Calculated properties

| crystal | symmetry | system | method | remark | result | experimental value |
|---|---|---|---|---|---|---|
| PdNiSi$_{2}$ | Pmn2$_{1}$, #31 | neutral Ni vacancy defect (v$_{\mathrm{Ni}}$), 32-atom simulation cell | DFT (PBE) | - | electronic DOS in a window of about ±0.4 eV centered on the Fermi energy 0.303 states/eV per atom | - |
| LiAl | R-3m, #166 | Hg substitutional on Al (Hg$_{\mathrm{Al}}$), +2% biaxial strain in the (111) plane, 1/16 doping | DFT (PBEsol) | - | electronic DOS in a window of about ±0.4 eV centered on the Fermi energy 0.152 states/eV per atom | - |
| ordered Sn$_{0.25}$Si$_{0.25}$Ge$_{0.5}$ | P3m1, #156 | +2% biaxial strain in the (0001) plane | DFT-LDA | - | length of lattice vector a 4.146 Å; length of lattice vector c 6.699 Å | - |
| NaBiS2 | Fdd2 | - | DFT-LDA | doubtful | calculated VBM–CBM gap 0.7 eV | NaBiS2 (alloy, Fm-3m): band gap 1.4 eV (nanostructure, optical absorption) |
| TiNbC2 | R-3m | - | DFT (PBEsol) | - | electronic DOS in a window of about ±0.2 eV centered on the Fermi energy 0.324 states/eV per atom; ⟨v$_{F}$⟩ 6.049 10⁵ m/s | - |
| ordered SnS$_{1.5}$Se$_{0.5}$ | Pmc2$_{1}$, #26 | free-standing 2D crystal, 1-layer | revTPSS | - | calculated smallest valence-to-conduction band gap at the same k-point 1.240 eV | - |
| ordered AlP$_{0.8}$As$_{0.2}$ | I-4m2, #119 | S substitutional on P (S$_{\mathrm{P}}$) (site 1 of 2), 1 of 12 replaced | DFT (PBEsol) | - | length of lattice vector a 3.892 Å; length of lattice vector c 27.55 Å; average bond length at the dopant site (4 nearest neighbors) 2.430 Å; relative change in mean atomic volume -0.604 % | - |
| TiMoWSnS$_{8}$ | P-1, #2 | - | DFT-LDA | - | electronic DOS in a window of about ±0.4 eV centered on the Fermi energy 0.465 states/eV per atom | - |
| MnPd$_{2}$Li | Fm-3m, #225 | (110) facet, slab thickness = 6.4 Å | DFT (PBEsol) | - | degree of spin polarisation around E$_{F}$ 0.93 %; maximum spin magnetic moment on a single atom 3.939 μB | - |
| ilmenite-type NaBiO$_{3}$ | - | Hg substitutional on Na (Hg$_{\mathrm{Na}}$), 1 of 6 replaced | MACE-MPA-0 (machine-learned potential) | - | ΔE$_{sub}$ 2.3 eV | - |
| ordered AgAl$_{0.5}$Ga$_{0.5}$Te$_{2}$ | I-4, #82 | Si substitutional on Al (Si$_{\mathrm{Al}}$), 1 of 4 replaced | PET-OMat-S+D3(BJ) (machine-learned potential) | - | ΔE$_{sub}$ 1.6 eV | - |
| B20 NiSi | - | - | DFT (PBEsol) | - | formation energy per atom -0.5 eV per atom | NiSi (Pnma): formation enthalpy -20.6 kcal/mol (298 K) |
| GdEuO2 | R3m | - | DFT (PBE) | - | length of lattice vector a 3.829 Å; length of lattice vector c 18.87 Å; crystal density 7.096 g/cc; mean nearest-neighbour (NN) spacing 2.297 Å; shortest interatomic distance 2.242 Å | - |
| BN | Fmm2, #42 | - | r²SCAN+rVV10 | - | orientationally averaged effective hole mass (harmonic average) 0.926 m₀ | - |
| Heusler MnFe2Al | Fm-3m | Co substituting for Fe, 1 in 16 | DFT (PBEsol) | not the ground state | electronic DOS in a window of about ±0.4 eV centered on the Fermi energy 0.856 states/eV per atom; degree of spin polarisation around E$_{F}$ 75.06 %; total spin moment per cell 17.03 μB; maximum spin magnetic moment on a single atom 2.171 μB | - |
| CrB | Cmcm | (001) surface, 7.2 Å film | rev-vdW-DF2 | - | net spin moment 0.3 μ_B/atom | - |